First-principles data

| Crystal | Space group | Case | Functional | Remark | Result | observed |
|---|---|---|---|---|---|---|
| Hf2Ni2AlAs | I-42d | -1% uniaxial strain along [001] | hybrid DFT (HSE06) | - | volume 16.6 Å³ per atom | - |
| C₁₀H₁₀AuN₂S₈ | P1̄, no. 2 | - | DFT (LDA) | doubtful: it includes the strain energy of another functional's geometry | energy of formation -0.05 eV per atom | - |
| TiTaO4 | P21/c | - | DFT (PBEsol) | - | volume 11.0 Å³ per atom | - |
| N | C2/m | at 1 GPa | DD-RSH-CAM | - | computed smallest direct gap 14.78 eV | N2 (Pa-3): optical gap 8.5 eV (film, 6 K, VUV absorption) |
| Nb5Ag3 | Cmm2 | - | hybrid DFT (HSE06) | doubtful: it includes the strain energy of another functional's geometry | energy of formation 0.12 eV per atom | - |
| EuPd₅ | F4̄3m, no. 216 | - | hybrid DFT (HSE06) | doubtful: it includes the strain energy of another functional's geometry | energy of formation -0.39 eV per atom | - |
| Co₃Fe₃Ni₄ | P3m1, no. 156 | - | DFT (r2SCAN) | - | density of states within about 0.2 eV of the Fermi level 0.850 states/eV per atom; spin polarisation near the Fermi level -69.13 %; largest spin moment on one atom 2.711 μB | - |
| Mo₁₃Nb₂Ta | P4/mmm, no. 123 | - | DFT (r2SCAN) | - | lattice constant a 6.349 Å; lattice constant c 6.348 Å; density 10.47 g/cm³; mean distance to the nearest neighbour 2.741 Å | - |
| F₆InTi | R3̄, no. 148 | - | SevenNet-l3i5 (machine-learned potential) | doubtful: it relaxed to a cell whose proportions differ from the given one's by over 8%; without LO-TO splitting | top optical phonon 554 cm⁻¹ | - |
| AlAsIn₄Sb₄ | R3m, no. 160 | - | DFT (r2SCAN) | - | volume 32.7 Å³ per atom | - |
| AlAu₄Zn₂ | I4/mmm, no. 139 | +2.4% biaxial strain in the (001) plane | SCAN+rVV10 | - | density of states within about 0.2 eV of the Fermi level 0.296 states/eV per atom | - |
| CrFeSe₆Sr₂ | Fm3̄m, no. 225 | at 4 GPa | DFT (PBEsol) | - | net moment 0.57 μB per atom | - |
| Fe₄Ni₃Pt | C2/m, no. 12 | - | SevenNet-0 (machine-learned potential) | - | bulk modulus 145 GPa | - |
| Co₂Ni₃Ru₂ | R3m, no. 160 | - | BEEF-vdW | - | net moment 0.65 μB per atom | - |
| PbNiC2O6 | R-3m | - | vdW-DF2 | - | computed band gap 1.09 eV | - |
| Ga3AlPSb3 | Pmm2 | - | DFT (LDA) | doubtful: it includes the strain energy of another functional's geometry | energy of formation -0.17 eV per atom | - |
| zircon-type ScVO4 | I41/amd | +3% biaxial strain in the (001) plane | PET-OMAD-S+D3(BJ) (machine-learned potential) | - | energy relative to the unstrained cell 16.56 meV/atom; mean in-plane stress, positive in tension 7.291 GPa | - |
| C4Te6 | P21/c | - | rVV10 | - | energy of formation 0.81 eV per atom | - |
| Ni5Al6 | Immm | - | PET-OMat-S (machine-learned potential) | - | energy of formation -0.62 eV per atom | - |
| AlGa₂N₄Sc | Pm, no. 6 | +6.75% shear strain between [100] and [010] | GLLB-SC | - | mean electron mass 0.29 electron masses | - |
| CsRb2Au3Sb2 | R-3m | - | WC | - | bulk modulus 20 GPa | - |
| Ir₂RuSi₂ | P3̄m1, no. 164 | - | DFT (PBEsol) | - | density of states within about 0.2 eV of the Fermi level 0.546 states/eV per atom; shear modulus (Hill average) 108.7 GPa; Young's modulus (Hill average) 285.6 GPa; elastic constant C11 418.7 GPa; elastic constant C12 184.0 GPa; elastic constant C13 197.6 GPa | - |
| Ba₈InN₄ | R3̄m, no. 166 | - | PET-OMat-S (machine-learned potential) | - | volume 37.9 Å³ per atom | - |
| Co₂Sc₂Zr₃ | C2/m, no. 12 | at 1.5 GPa | hybrid DFT (HSE06) | - | density of states within about 0.2 eV of the Fermi level 0.829 states/eV per atom | - |
| BiCl₆CsMn | P312, no. 149 | - | DFT (PBEsol) | - | net moment 0.56 μB per atom | - |
| Al₂MnV | P4/mmm, no. 123 | - | hybrid DFT (HSE06) | - | density of states within about 0.2 eV of the Fermi level 0.400 states/eV per atom; spin polarisation near the Fermi level -40.34 %; largest spin moment on one atom 3.325 μB | - |
| Sn4S2Se5Te | P3m1 | - | HSE06+D3(BJ) | - | computed band gap 0.00 eV | - |
| O₉P₂Ti₂ | P2₁/c, no. 14 | -0.8% uniaxial strain along [010] | AM05 | - | computed smallest direct gap 3.118 eV | - |
| CoKSe₂ | C2/c, no. 15 | - | PET-OMat-S (machine-learned potential) | not the ground state | volume 26.6 Å³ per atom | - |
| Hg₅Pb₃Se₈ | P3m1, no. 156 | - | PET-OMAD-S (machine-learned potential) | - | energy of formation -0.23 eV per atom | - |
| LaIrSbO6 | P312 | - | SevenNet-l3i5 (machine-learned potential) | - | lowest optical phonon at the zone centre (negative if imaginary) 100.6 cm⁻¹ | - |
| Br₂I₄NbRb₂ | I4/mmm, no. 139 | - | PBEsol+DMFT | - | largest lasting moment of a d shell in the paramagnet 0.979 μB; largest instantaneous moment of a d shell 1.723 μB | - |